Computed values

24R-SiC (R3m), at 16 GPa | DFT-PBE | calculated band gap: 1.70 eV; vs experiment: SiC (24-layer polytype, R3m) at ambient pressure: band gap 2.73 eV (optical)
zinc-blende ZnS (No. 216), -0.5% biaxial strain in the (111) plane | PBE0@PBE | calculated band gap: 4.09 eV; vs experiment: unstrained ZnS (sphalerite, F-43m): band gap 3.6 eV (at Γ)
WV2ReS8 (P-6m2), on the lattice of WMo2ReS8 | PBE+D3(BJ) | calculated band gap: 0.00 eV
ordered In₀.₅Al₀.₅Sb (No. 115), at 2 GPa | HSE06+D3(BJ) | calculated band gap: 1.48 eV
Ta₂WMo₂C₅ (No. 156), +1% biaxial strain in the (0001) plane | DFT-PBEsol | calculated band gap: 0.00 eV
MgMnTe2 (P3m1) | LDA+U (remark: not the ground state) | calculated band gap: 1.33 eV
Cd₅HgSe₃Te₃ (No. 8), +0.5% uniaxial strain along [100] | WC | calculated band gap: 0.00 eV
Mg₂ZnO₃ (No. 164) | HSE06@PBE | calculated band gap: 4.97 eV
Co₂NiSi₆ (No. 71), at 20 GPa | DFT-PBE | calculated band gap: 0.00 eV
BaSrAsCl (P4/mmm) | DFT-HSE06 | calculated band gap: 0.17 eV
Cd4HgTe5 (Imm2) | PBE0@PBE | calculated band gap: 1.50 eV; vs experiment: Cd4HgTe5 (alloy, F-43m): band gap 1.05 eV (300 K, optical transmission)
ZnGaAlSe₄ (No. 82) | DFT-r2SCAN | calculated band gap: 2.54 eV
CaAl₂HfO₆ (No. 155), at 7.5 GPa | DFT-PBE | calculated band gap: 4.07 eV
ordered Hf₀.₅Zr₀.₅C (No. 166), +3% biaxial strain in the (0001) plane, other dimensions held | DFT-r2SCAN | calculated band gap: 0.00 eV
Ca₂ZrPbO₆ (No. 123) | DFT-PBE | calculated band gap: 1.99 eV
MgZn₅O₆ (No. 156), +2% biaxial strain in the (0001) plane, other dimensions held | DFT-PBE | calculated band gap: 1.18 eV
ordered Ge₀.₅Si₀.₅O₂ (No. 14), +1% uniaxial strain along [001] | DFT-PBE | calculated band gap: 2.61 eV
In6TeSe2S3 (Cm) | DFT (LDA) | calculated band gap: 0.20 eV
RbOs2O6 (Fd-3m) | SCAN | calculated band gap: 0.00 eV; vs experiment: band gap 0 eV (a metal, no gap)
AuAg₃In₂ (No. 187), +3.6% biaxial strain in the (0001) plane, other dimensions held | DFT (LDA) | calculated band gap: 0.00 eV
Na₂HfMoO₆ (No. 146) | PBE0@PBE | calculated band gap: 4.32 eV
RuNiGe₂ (No. 123), -1.5% biaxial strain in the (001) plane | WC | calculated band gap: 0.00 eV
NbPtP2F2 (P3m1), at 1.5 GPa | rev-vdW-DF2 | calculated band gap: 0.00 eV
ScNaF₄ (No. 166) | GW (G0W0@PBE) | calculated band gap: 10.58 eV